Calculated properties

According to DFT-PBEsol, tetragonal Co4Rh (I4/mmm) has a DOS within ~0.2 eV of EF of 1.321 states/eV per atom, an electron spin polarization in an energy window around EF of -41.05 % and a max. atomic spin moment ms of 1.660 μ_B.
At the HSE06@PBE level, Na2Zn2O3 (P43212) (+2% biaxial strain in the (100) plane) shows a calculated smallest valence-to-conduction band gap at the same k-point of 2.899 eV.
At the PET-OMat-S (machine-learned potential) level, Ni4SiGe3 (P21/m) (-0.8% biaxial strain in the (010) plane) shows an elastic strain energy of 0.392 meV atom⁻¹ and a mean in-plane stress σ∥ (positive = tensile) of -0.616 GPa.
According to DFT (LDA), Cr2PBr2I (Pmm2) (remark: doubtful: it includes the strain energy of another functional's geometry) has a formation energy per atom of -0.4 eV per atom.
At the rSCAN level, orthorhombic ordered PbZr0.5Hf0.5O3 (Pmm2) (-2% biaxial strain in the (001) plane) shows a calculated bandgap energy of 2.6 eV.
According to DFT-PBEsol, rhombohedral AlGa2Y2N5 (R-3m) has a calculated bandgap energy of 0.9 eV.
According to MACE-MPA-0 (machine-learned potential), a 2D sheet of SnHfS2Se2 (+1.5% uniaxial strain in its plane, at right angles to a shortest lattice vector) has an elastic strain energy of 1.441 meV atom⁻¹ and a uniaxial membrane stress (negative in compression) of 0.735 N/m.
At the DFT-PBE level, trigonal CSi3 (P3m1) (-1.2% uniaxial strain along [0001]) (remark: doubtful) shows an elastic strain energy of 1.629 meV atom⁻¹.
At the DFT-PBE level, trigonal ordered SnS1.5Se0.5 (P3m1) shows a calculated smallest valence-to-conduction band gap at the same k-point of 1.141 eV.
At the SevenNet-l3i5 (machine-learned potential) level, trigonal ordered Mg0.5Zn0.5O (P3m1) shows a relative energy vs. the Cm polymorph of -0.92 meV atom⁻¹.
According to PBEsol+SOC, a 2D sheet of ordered W0.5Mo0.5SSe has an EA of 4.0 eV.
At the DFT-r2SCAN level, Ni3Cu3Al2 (Pmm2) shows a formation energy per atom of -0.3 eV per atom.
According to PBE0@PBE, tetragonal Mg2TlRbF6 (P4/mmm) (on the lattice of RbKMg2F6) has a calculated smallest valence-to-conduction band gap at the same k-point of 6.578 eV.
At the EAM (force field) level, CsCl-type FeTi (+2.4% biaxial strain in the (001) plane) (remark: without LO-TO splitting) shows a top zone-centre optical mode of 264 cm⁻¹.
At the PET-OMat-S (machine-learned potential) level, tetragonal InTlSe2 (I4/mcm) shows a cell volume per atom of 30 A^3/atom. When it is measured, the volume is 27.77 Å³/atom (diffraction).
At the DFT-PBEsol level, orthorhombic CdBa2As2 (Cmc2_1) shows a formation energy per atom of -1.0 eV per atom.
At the DFT-PBE level, orthorhombic Co2Ge (Pnma) (+1% biaxial strain in the (010) plane) shows a DOS within ~0.4 eV of EF of 1.035 states/eV per atom, an electron spin polarization in an energy window around EF of -21.03 % and a max. atomic spin moment ms of 0.608 μ_B.
At the DFT-PBE level, monoclinic HfSn2GeN4 (Cm) (+0.75% uniaxial strain along [100]) shows a conduction-band effective mass of 0.52 m_e.
At the DFT-PBE level, orthorhombic CoSrSO (Cmcm) (remark: not the ground state; doubtful) shows an electron spin polarization in an energy window around EF of -61.23 %.
At the HSE06@PBE level, monoclinic As2Se3 (C2/m) shows a calculated smallest valence-to-conduction band gap at the same k-point of 1.119 eV. In experiments on As2Se3 (phase not stated), the smallest direct gap is 2.0 eV (single crystal, 300 K, optical absorption).
At the RPBE level, Ga4C (P-43m) (at 4 GPa) shows a DOS within ~0.2 eV of EF of 0.315 states/eV per atom.
According to DFT-r2SCAN, cubic TiTaSr2O6 (Fm-3m) (remark: doubtful: it includes the strain energy of another functional's geometry) has a formation energy per atom of -3.4 eV per atom.
According to DFT-PBE, CuPbP2 (I-42d) has a DOS within ~0.2 eV of EF of 0.515 states/eV per atom.
At the DFT-r2SCAN level, tetragonal ordered Hf0.5Zr0.25Ti0.25O2 (P-42m) (-2.4% biaxial strain in the (001) plane) (remark: doubtful) shows a reciprocal of the direction-averaged inverse hole effective mass of 2.684 m_e and an elastic strain energy of 19.76 meV atom⁻¹.
According to DFT-PBE, La2Ni8AlGa (P-6m2) (+2.25% shear strain between [1-100] and [0001]) has a DOS within ~0.4 eV of EF of 0.672 states/eV per atom.
At the DFT-r2SCAN level, orthorhombic Ti2ZrBa3O9 (Pmm2) (+2% uniaxial strain along [001], other dimensions held) shows an average nearest-neighbor distance ⟨dNN⟩ of 2.126 Å, a shortest O nearest-neighbour distance of 1.815 Å and a largest O–ligand distance in the first coordination shell of 2.157 Å.
According to GW (G0W0@PBE), KF (Fm-3m) (at 2.5 GPa) has a calculated bandgap energy of 10.2 eV. When KF (rock salt, Fm-3m) at ambient pressure is measured, the band gap is 10.8 eV (mostly low-temperature values).
According to DFT-PBEsol, monoclinic MgSnO2 (P2_1/m) (-1.5% biaxial strain in the (001) plane, other dimensions held) has a conduction-band effective mass of 0.60 m_e.
At the PET-OMat-S (machine-learned potential) level, tetragonal CuPt2Co6Fe5 (P4mm) shows a K0 of 182 GPa.
At the SevenNet-l3i5 (machine-learned potential) level, tetragonal SnPbCa2O6 (P4/mmm) shows a formation energy per atom of -1.8 eV per atom.
At the PET-OMAD-S (machine-learned potential) level, trigonal Cd4Mg2Se3Te3 (P3m1) shows a second-order elastic constant C44 of 11.35 GPa, a Poisson's ratio (Voigt–Reuss–Hill average) of 0.362, a polycrystalline longitudinal sound velocity of 3.439 km/s, a polycrystalline shear wave velocity of 1.601 km/s and a Debye temperature (elastic) of 171.6 K.
At the WC level, orthorhombic PbIn3 (Cmmm) shows a frequency of the lowest Γ-point optical mode (negative values denote imaginary frequencies) of 24.91 cm⁻¹.